Ga4Ru3 [P-1], neutral missing gallium atom (7-fold site), 35-atom cell, Ga-rich by PBEsol -> defect formation energy 2.33 eV
Sn5CdO6 [Pmm2], two-dimensional crystal, 2 layers by r2SCAN (remark: doubtful) -> electron affinity (EA) 3.25 eV
ordered TiSi0.5Ge0.5 [P2/m] by PBE -> theoretical E_g 0.00 eV
TiO2-II [Pbcn], (100) surface, 4.6 Å film by PET-MAD-S 1.6+D3(BJ) (machine-learned potential) -> E_surf 1.64 J/m²; vs observed: TiO2 (rutile, P42/mnm): mean surface energy 2.2 J/m² (anhydrous surface)
Lu (0001) [P63/mmc], 10.9 Å film by PBE -> work function φ 3.36 eV; vs observed: Lu (P63/mmc): work function 3.3 eV (experimental value quoted from Michaelson's 1977 compilation)
Pd2GeSi [Pmc21], (010) surface, 6.3 Å film by PBE -> work function φ 4.29 eV
ordered Ga0.2Al0.8Sb (100) [Imm2], 8.7 Å film by HSE06+D3(BJ) -> theoretical E_g 1.27 eV; vs observed: Ga0.2Al0.8Sb (alloy, F-43m): band gap 1.49 eV (300 K, cast ingot, p-type 8.6e17 to 2.8e18 cm-3, optical)
AlBN2 [Pmc21] by GW (G0W0@PBE) -> theoretical E_g 5.53 eV
MoCaBa2O6 (110) [Fm-3m], 11.8 Å film by r2SCAN -> nearest-neighbor distance averaged over all atoms 2.122 Å, film thickness (nucleus to nucleus) 11.28 Å, shortest interatomic contact 1.784 Å
SiGe3 [P-4m2] by PET-OMat-S (machine-learned potential) -> VRH shear modulus G 48.32 GPa, E_Hill 115.7 GPa, ΔH_mix from the Fd-3m end members Si and Ge 17.07 meV atom⁻¹, Poisson's ratio from the Hill-averaged bulk and shear moduli 0.197, longitudinal wave velocity of the polycrystalline aggregate 5.357 km/s, transverse elastic wave velocity in the polycrystal 3.290 km/s
NbTi2ZrN4 (11-20) [R3m], 4.6 Å film by MACE-MPA-0 (machine-learned potential) -> E_surf 2.44 J/m²
In5AlTe3Se3, two-dimensional crystal by MACE-MPA-0+D3(BJ) (machine-learned potential) -> ΔH_f -0.33 eV atom⁻¹
NiCoGeSi [Pmn21] by PBEsol -> V/N 12.2 Å³/atom
Sr2TiSnO6 [I4/m], (100) surface, 8.4 Å film by PET-OMat-S+D3(BJ) (machine-learned potential) -> E_surf 1.30 J/m²
GaPb2Sn2 [P2/c], (100) surface, 12.2 Å film by PBE -> work function φ 3.74 eV
B2 FeCo (110), 10.1 Å film by PBE -> nearest-neighbor distance averaged over all atoms 2.424 Å, film thickness (nucleus to nucleus) 8.095 Å, shortest interatomic contact 2.363 Å
ordered Zr0.5Ti0.5N [R-3m], neutral zirconium-on-titanium antisite defect, 28-atom cell, from the pure elements by LDA -> defect formation energy 0.16 eV
double perovskite MoMnBa2O6 [Fm-3m] by LDA -> near-Fermi-level density of states (DOS, window half-width ≈ 0.4 eV) 0.257 states/eV per atom, near-E_F spin polarization 13.97 %, maximum local spin moment 3.975 μB; vs observed: ordered moment 4.04 μB (cubic rock-salt-ordered double perovskite, powder, for Mn, neutron diffraction)
ordered In0.5Al0.5Sb [P3m1], neutral aluminum-on-antimony antisite defect (next to 1 Al and 3 In), 36-atom cell by HSE06 (remark: doubtful: the k-mesh, or the interpolation on it, may be too coarse) -> total spin magnetic moment of the cell 2 μB, maximum local spin moment 0.106 μB
InCsI2 (10-10) [P-3m1], 4.5 Å film by PBEsol (remark: doubtful: it includes the strain energy of another functional's geometry) -> E_surf 0.11 J/m²
Mo3WS4Se4 [P3m1], neutral selenium-on-molybdenum antisite defect (next to 6 S), 36-atom cell, from the pure elements by PET-MAD-S 1.6+D3(BJ) (machine-learned potential) -> defect formation energy 5.83 eV
chalcopyrite AlAgTe2 by PET-OMAD-S (machine-learned potential) -> V/N 30.0 Å³/atom; vs observed: volume 29.31 Å³/atom (diffraction)
ordered Sb2S1.5Te1.5 [P21/m] by r2SCAN+D3(BJ) -> mean nearest-neighbour distance of Te 2.865 Å
Cu3Pt2 (10-11) [R-3m], 9.2 Å film by PBEsol -> nearest-neighbor distance averaged over all atoms 2.498 Å, film thickness (nucleus to nucleus) 8.001 Å, shortest interatomic contact 2.433 Å
CdZn2S3 (100) [Cmc21], 17.8 Å film by HSE06@PBE -> theoretical minimum direct band gap 3.108 eV
GaBAsSb [R3m] by LDA -> ΔH_f 0.07 eV atom⁻¹
Al2MnCu [P4/mmm], (110) surface, 4.0 Å film by PBEsol -> work function φ 4.53 eV
zircon-type VGdO4 (110), 10.3 Å film by PBE -> electron affinity (EA) 4.74 eV
rock-salt TaC (001), 8.9 Å film by MS2 -> work function φ 3.49 eV; vs observed: work function 4.3 eV ((001) face, experiment quoted from Aizawa)
rutile-type RuO2 (001), 10.8 Å film by PBEsol -> nearest-neighbor distance averaged over all atoms 1.895 Å, film thickness (nucleus to nucleus) 9.121 Å, shortest interatomic contact 1.822 Å
TiNbCo4 [F-43m], Ta substituting for Nb, 1 in 4 by MS2 (remark: doubtful) -> total spin magnetic moment of the cell 17.14 μB, maximum local spin moment 1.040 μB
ZrHfCN [P3m1] by r2SCAN -> near-Fermi-level density of states (DOS, window half-width ≈ 0.4 eV) 0.289 states/eV per atom